At the r²SCAN level, rhombohedral K2C8Br in R-3m shows a heat of formation of -0.40 eV/atom. At the r²SCAN level, the (211) facet of tetragonal TaV2O4F2 in P42/mnm shows a work function φ of 4.35 eV. At the r²SCAN+rVV10 level, the (110) facet of orthorhombic HgCdTe2 in Cmmm shows a surface energy γ of 0.15 J/m2. According to r²SCAN, monoclinic CaTiV2O8 in P21/m has a density ρ of 3.45 g cm⁻³, an energy relative to competing phases of 38 meV atom⁻¹ and a cohesive energy per atom of 6.14 eV/atom. At the AMSET without the carriers' screening of phonons (r²SCAN's bands fitted to HSE06's, with spin-orbit coupling) level, trigonal AgScSe2 in P3m1 (temperature: 900, bands: hse06, carriers: electrons, doping: 19) shows an AMSET-calculated electron mobility μe at 900 K of 4 cm²/Vs, an AMSET electron mobility along the second-best axis at 900 K of 5 cm²/Vs, a fraction of electron scattering due to polar phonons in the pure crystal at 900 K of 92 %, an inverse electron lifetime due to polar phonons in the impurity-free crystal at 900 K of 380.7 per ps, an electron drift mobility μ computed using AMSET at a carrier density of 10¹⁹ cm⁻³ and 900 K of 4 cm²/Vs and an electrical conductivity at an electron concentration of 10¹⁹ cm⁻³ and 900 K (AMSET) of 6 S/cm. According to r²SCAN+rVV10, Th4GeTeSe2 in P4/mmm has a bulk modulus B0 of 100 GPa. According to r²SCAN, Hf2TiGeO8 in I-4 has a hydrostatic piezoelectric coefficient dh of 0.0 pC/N, a maximum shear piezoelectric coefficient of 32.4 pC/N and a k²_max (thickness-shear mode) of 16.4 %. According to r²SCAN+U, orthorhombic MnFe2O5 in Cmcm has a shear modulus μ of 78 GPa and an elastic modulus of 206 GPa. According to r²SCAN, zinc-blende MgSe in F-43m has an electronic contribution to the dielectric constant from r2SCAN of 4.24. In experiments on MgSe (rock-salt, Fm-3m), the electronic permittivity is 5.95. According to Boltzmann equation in r²SCAN, Al4O2(BO4)(BO3) in Cmc21 (temperature: 300) has an avg. lattice thermal conductivity (LTC) at 300 K with the r2SCAN meta-GGA of 12.8 W m-1 K-1, a minimum over directions of the lattice thermal conductivity κl at 300 K from r2SCAN Boltzmann transport of 9.46 W m-1 K-1, an anisotropy factor κ_lat(max)/κ_lat(min) at T = 300 K from the BTE with the r2SCAN meta-GGA of 1.97, a mean phonon Γ/ω at 300 K (r2SCAN BTE) of 0.92 % and a relative coherence contribution to the lattice thermal conductivity at 300 K (BTE, r2SCAN) of 4.99 %. According to rev-vdW-DF2, monoclinic Ge2Si2IBr in P2/m has a heat of formation of -0.18 eV/atom. According to r²SCAN, Ba2Pd in P63/mmc has a density ρ of 4.64 g cm⁻³, a cohesive energy per atom of 3.05 eV/atom and a D(EF) of 0.598 per eV per atom. At the r²SCAN with the coupling to phonons level, tetragonal Be4BC in P4/mmm (spin-orbit: if heavy) shows an electronic heat capacity coefficient calculated with r2SCAN, after any correction for spin-orbit interaction of 2.77 mJ/(mol K²). According to HSE, triclinic Sn8Ge in P1 has a calculated VBM–CBM gap of 0.81 eV. According to r²SCAN, the (210) facet of cubic CuAl4BSe8 in F-43m (remark: perhaps lowered by a distortion) has a surface energy γ of 0.29 J/m2. According to r²SCAN, at 300 K with vibrations, AlB2-type ScB2 in P6/mmm has a r2SCAN volume at 300 K including vibrational effects of 10.17 A^3/atom. When it is measured, the volume is 10.08 Å³/atom (diffraction). At the HSE level, monoclinic Ba3IrO6 in C2/m shows a calculated VBM–CBM gap of 1.95 eV. At the r²SCAN+rVV10 level, tetragonal LiMgSb in P4/nmm shows an average volume per atom of 24.1 A^3/atom. At the r²SCAN+rVV10 level, the (211) facet of tetragonal Sr8As5Br in I-4 (remark: may be polar) shows a surface energy γ of 0.80 J/m2. At the vdW-DF-cx level, RhTe2 in Pnnm shows a net spin moment of 0.00 Bohr magnetons per atom. According to r²SCAN+U, Li2PbNiO4 in P4122 has a density ρ of 6.94 g cm⁻³ and an energy relative to competing phases of 23 meV atom⁻¹. At the r²SCAN level, SrZn2O3 in Immm shows a density ρ of 5.98 g cm⁻³, an energy relative to competing phases of 32 meV atom⁻¹ and a cohesive energy per atom of 4.25 eV/atom. According to r²SCAN, hexagonal SrAuHg4 in P-6 has an rms Fermi velocity of 4.99 10⁵ m/s, a plasma energy along the a direction of 3.34 eV, a plasma energy along the b direction of 3.34 eV and a plasma frequency ωp along c of 4.03 eV. According to r²SCAN, Sc2TiC3 in P-3m1 has a net spin moment of 0.00 Bohr magnetons per atom.